Computed values

HSE06 run on Zn2TeO5 [C2/c] finished: calculated bandgap energy = 3.15 eV
HSE06 run on K₃BiAs₆Se₁₂ [P-3, #147] finished: calculated bandgap energy = 2.15 eV
HSE06 run on Sr8Cu4Mn6O15S4 [C2/m] finished: calculated bandgap energy = 0.00 eV
HSE06+D3 run on Na₂ZrI₆ [R-3, #148] finished: calculated bandgap energy = 2.53 eV
r2SCAN+rVV10 run on Sc₄AsS₃ [I4/mmm, #139] finished: calculated bandgap energy = 0.00 eV
HSE06 run on β-Zn2V2O7 [C2/m] finished: calculated bandgap energy = 3.52 eV
HSE06 run on Li₂Ba₄Cd₃As₆ [Cmcm, #63] finished: calculated bandgap energy = 0.97 eV
HSE06 run on Y₂Ti₂O₅S₂ [I4/mmm, #139] finished: calculated bandgap energy = 1.97 eV; vs measured: band gap = 1.9 eV (Ruddlesden-Popper type layered perovskite, tetragonal, powder, UV-vis diffuse reflectance spectroscopy)